Calculated properties

PBE gives a Sn-for-Ga substitution (Sn(Ga)) (site 2 of 2) in tetragonal ordered Ga₀.₇₅Al₀.₂₅As (P4̄m2, No. 115) (16.7% Sn doping, +1% biaxial strain in the (001) plane) a theoretical widest DOS gap near the Fermi level EF of 0.521 eV and a theoretical energy of the lowest unoccupied state relative to the highest occupied state of 0.000 eV. As measured, Ga0.75Al0.25As (alloy, F-43m) has a band gap of 1.81 eV (film, 300 K, direct, reflectivity). rSCAN gives the (010) surface of CuAl4 (Immm) (7.7 Å film) a work function of 4.58 eV. PW91 gives hexagonal tungsten mononitride(112̄0) (P6̄m2, No. 187) (5.7 Å thick) (remark: doubtful: it includes the strain energy of another functional's geometry) a specific surface energy of 1.62 J/m2. HSE06@PBE predicts that tetragonal ordered GaP₀.₈As₀.₂ (I4̄, No. 82) has a theoretical widest DOS gap near the Fermi level EF of 2.095 eV and a theoretical energy of the lowest unoccupied state relative to the highest occupied state of 2.095 eV. When GaP0.8As0.2 (alloy, F-43m) is measured, the band gap is 2.2 eV (300 K). r2SCAN+rVV10 predicts that FeB-type hafnium monosilicide(100) (10.2 Å thick) has a work function of 2.77 eV. HSE06 predicts that an Al-for-Cd substitution (Al(Cd)) (site 2 of 4) in rhombohedral ordered Cd₀.₈Zn₀.₂S₀.₆Se₀.₄ (R3m, No. 160) (8.33% Al-doped) (remark: doubtful) has a net spin magnetic moment per cell of 0.000 μ_B and a maximum local spin moment of 0.000 μ_B. PET-OMat-S (machine-learned potential) gives CdSnMoO6 (P312) a wavenumber of the lowest-lying optical phonon at the Brillouin zone centre (negative if imaginary) of 51.42 1/cm. r²SCAN gives an O-for-N substitution (O(N)) (site 2 of 5) in monoclinic W₄Ta₂CN₅ (Cm, No. 8) (20% O-doped) a length of lattice vector a of 5.886 Å, a b-axis length of 5.723 Å, a unit-cell edge length c of 7.740 Å and an atomic volume change ΔΩ/Ω0 of 2.436 %. rev-vdW-DF2 predicts that fcc silver(111) (14.0 Å thick) has a work function of 4.72 eV. Measurements on it find a work function of 4.5 eV (single crystal, (111) face, 298 K, UPS secondary electron cutoff). PBE gives monoclinic ordered Hf₀.₅Zr₀.₅Ge₀.₅Si₀.₅O₄ (Pm, No. 6) (remark: doubtful: the cell and its end members may not have kept one structure) a ΔE_mix vs. Pm Hf₂GeSiO₈ and Pm Zr₂GeSiO₈ of 0.539 meV per atom. PBEsol gives a neutral Ba vacancy (site 2 of 2) in Ba3ZrTi2O9 (Cmm2) (30-atom cell) (remark: doubtful: the moment doesn't fit the electron count, so bands are partly filled on this k-mesh) a theoretical widest DOS gap near the Fermi level EF of 2.389 eV and a theoretical energy of the lowest unoccupied state relative to the highest occupied state of 0.000 eV. MACE-MPA-0 (machine-learned potential) gives Zr substituting for Nb in TaNbAl6 (Cmmm) (under -0.75% of biaxial strain in the (010) plane ({001} on the underlying tetragonal axes), 1 in 4) a substitution energy E_sub of -0.01 eV. LAK predicts that orthorhombic niobium diboride (Cmmm, No. 65) has a mean density of states in a window of roughly ±0.4 eV centred on EF of 0.315 states/eV per atom. PBE gives monoclinic HgMg₅STe₃Se₂ (Cm, No. 8) (remark: doubtful: it includes the strain energy of another functional's geometry) a ΔE_mix vs. Cm Mg₅HgSTe₅ and Cm Mg₅HgSSe₅ of 13.12 meV per atom. PBE predicts that MAX-phase AlTi₂N(112̄0) (7.4 Å thick) has a work function of 2.89 eV. PBEsol gives a (001) film of CeTe (about 12 Å thick, with S for the outermost Te) a mean density of states in a window of roughly ±0.2 eV centred on EF of 3.865 states/eV per atom, a spin polarization near the Fermi level of 80.25 % and a maximum local spin moment of 1.166 μ_B. PBE0@PBE predicts that alpha-germanium telluride(112̄0) (R3m, No. 160) (8.3 Å thick) has a valence band maximum below the vacuum level of 5.11 eV. PBEsol predicts that trigonal Cd₂BaP₂(112̄0) (P3̄m1, No. 164) (8.9 Å thick) has a theoretical band gap of 0.72 eV. In experiments on bulk Cd2BaP2 (P-3m1), the band gap is 1.46 eV (powder, photoluminescence). r²SCAN predicts that a neutral Au-site vacancy (V(Au)) (site 3 of 3) in trigonal Sn₆CoAu₅ (P3̄m1, No. 164) (36-site supercell) has a mean density of states in a window of roughly ±0.4 eV centred on EF of 0.429 states/eV per atom. HSE06@PBE gives hexagonal AlI₃O₉ (P6₃, No. 173) a theoretical band gap of 4.92 eV. MACE-MPA-0+D3(BJ) (machine-learned potential) predicts that the (11-20) surface of Mg4SeTe3 (P3m1) (4.5 Å film) has a specific surface energy of 0.44 J/m2. r²SCAN gives trigonal NbZrHfN₃(112̄0) (P3m1, No. 156) (6.4 Å thick) (remark: doubtful: it includes the strain energy of another functional's geometry) a specific surface energy of 2.66 J/m2. PBE predicts that O substituting for N (site 2 of 4) in Ge3Si3N8 (C2) (1 in 16) has a net spin magnetic moment per cell of 1 μ_B and a maximum local spin moment of 0.645 μ_B. PBE+D3(BJ) gives trigonal Cd₂AsI (P3m1, No. 156) (remark: doubtful) an elastic tensor component C44 of 2.50 GPa and a Poisson's ratio (Voigt–Reuss–Hill average) of 0.410. LDA gives a neutral H vacancy (site 2 of 2) in LiHS (Pmc21) (24-atom cell) a net spin magnetic moment per cell of 1 μ_B and a maximum local spin moment of 0.319 μ_B. r²SCAN predicts that WC-type niobium nitride (P6̄m2, No. 187) has a length of lattice vector a of 2.953 Å, a unit-cell edge length c of 2.877 Å, a ρ_calc of 8.175 g/cm^3, a mean NN distance of 2.230 Å and a mean nearest-neighbour (NN) distance of niobium for a coordination number of 6 of 2.230 Å. In the lab, NbN (P-6m2) shows a = 2.94, c = 2.79 Å (diffraction). In the lab, NbN (δ, cubic, B1 (rock-salt), Fm-3m) shows a density of 8.2 g/cm³ (directly measured density). LDA predicts that a Sb-for-Sn substitution (Sb(Sn)) in rhombohedral ordered Sn₀.₁₂₅Si₀.₈₇₅ (R3, No. 146) (1 out of 4) (remark: doubtful: it includes the strain energy of another functional's geometry) has a substitution energy E_sub of 0.30 eV. PBE gives a Sn-for-As substitution (Sn(As)) (next to 1 Al and 3 Ga) in orthorhombic AlGa₂As₃ (Imm2, No. 44) (+0.75% biaxial strain in the (001) plane, 1/15 doping) (remark: doubtful: it includes the strain energy of another functional's geometry) a substitution energy E_sub of 1.80 eV. r²SCAN gives a H-for-O substitution (H(O)) (site 3 of 6) in monoclinic ordered Al₁.₅Ga₀.₅O₃ (Cm, No. 8) (1 out of 24) a substitution energy E_sub of 7.80 eV. LDA gives MnP-type nickel germanide(100) (5.2 Å thick) a specific surface energy of 1.98 J/m2. PBE gives wurtzite gallium antimonide(112̄0) (P6₃mc, No. 186) (8.8 Å thick) a theoretical band gap of 0.96 eV. Experimentally, GaSb (P63mc) has a band gap of 0.84 eV (nanostructure, monochromated valence EELS onset). PBE gives hexagonal magnesium sulfide(101̄0) (P6₃mc, No. 186) (3.5 Å thick) a specific surface energy of 0.72 J/m2.